Formula, Space group, Case, observed, Method, Remark, Result
Al8C3N4, R-3m, -, -, r2SCAN meta-GGA, -, E_form -0.86 eV per atom
Tl2TiO3, Pnma, -, -, an optimally tuned hybrid with spin-orbit coupling, -, calculated band gap 3.06 eV
monoclinic Sc6GeS3, P21/m, -, -, r2SCAN+rVV10, -, E_form -1.49 eV per atom
SrHfO3, Pnma, -, "SrHfO3 (Pnma): band gap 6.1 eV (film, spectroscopic ellipsometry)", HSE06 hybrid DFT, -, calculated band gap 5.85 eV
orthorhombic magnesium beryllium telluride (MgBeTe2), Pna21, (320) surface, -, r2SCAN meta-GGA, -, surface energy 0.34 J/m²
orthorhombic sodium magnesium tungsten nitride (Na4MgWN4), I222, (110) surface, -, r2SCAN meta-GGA, -, surface energy 0.74 J/m²
1T-cobalt diselenide, -, -, -, r2SCAN+rVV10, -, magnetic moment per atom 0.00 μB/atom
trigonal Al4SbSiTe3, P3m1, -, -, r2SCAN+D4, -, bulk modulus K 27 GPa
Co7RhAs16O48, C2/m, -, -, r2SCAN+U, -, magnetic moment per atom 0.03 μB/atom
rhombohedral dititanium oxide (Ti2O), R-3, -, -, "a learned potential, on a structure that the potential relaxed and DFT didn't", -, "volume of the MLFF-optimized structure without DFT optimization 12.82 A^3/atom; formation energy from a machine-learning potential on its own relaxed structure without DFT relaxation -1.807 eV per atom; MLIP energy above competing phases (MLIP-relaxed structure, no DFT relaxation) 148 meV/atom"
cubic aluminum antimonide (AlSb), Pm-3n, (221) surface, -, r2SCAN+rVV10, -, surface energy 0.43 J/m²
monoclinic lead cadmium bromide (PbCdBr4), P2/c, -, -, r2SCAN+rVV10, -, calculated band gap 2.98 eV
triclinic TlBi7Ga15IrO36, P1, -, -, r2SCANh, -, V/N 12.9 A^3/atom
cubic intermetallic PtAu7, Fm-3m, -, -, r2SCAN meta-GGA, -, G 27 GPa; Young modulus 77 GPa
tetragonal cadmium zinc oxide (CdZn3O4), I-42m, -, -, r2SCAN+rVV10, -, density ρ 6.09 g/cm^3; signed distance to the hull of all other phases (positive above) 49 meV/atom; E_coh 3.73 eV per atom
orthorhombic intermetallic La2Hg5Ga3, Cmmm, -, -, r2SCAN meta-GGA, -, G 11 GPa; Young modulus 30 GPa
X2-yttrium orthosilicate, C2/c, -, -, a search for surface states (r2SCAN), may differ on a face or cut of like energy, calculated total in-gap energy width of surface states 0.72 eV; calculated energy by which filled surface states extend into the bandgap 0.19 eV; calculated energy depth to which empty surface states extend into the bandgap 0.53 eV
monoclinic sodium titanium nitride (Na3Ti14N18), C2/m, -, -, r2SCAN meta-GGA, -, magnetic moment per atom 0.00 μB/atom
monoclinic zinc phosphorus trisulfide (Zn2P2S6), C2/m, -, optical gap 3.4 eV, HSE06 hybrid DFT, -, calculated band gap 3.19 eV
tetragonal BaLaAlOsSiO3, P4/nmm, (001) surface, -, r2SCAN meta-GGA, -, surface energy 0.44 J/m²
monoclinic Ge2Ta2O9, C2/c, -, -, r2SCAN meta-GGA, -, V/N 10.6 A^3/atom
cubic TlCu2PSe3, P213, -, -, r2SCAN+rVV10, -, bulk modulus K 26 GPa
hexagonal rhodium monoboride (RhB), P63/mmc, (10-11) surface, -, r2SCAN+rVV10, -, work function Φ 5.31 eV
monoclinic barium pyroborate (Ba2B2O5), P21, -, -, r2SCAN meta-GGA, -, bulk modulus K 63 GPa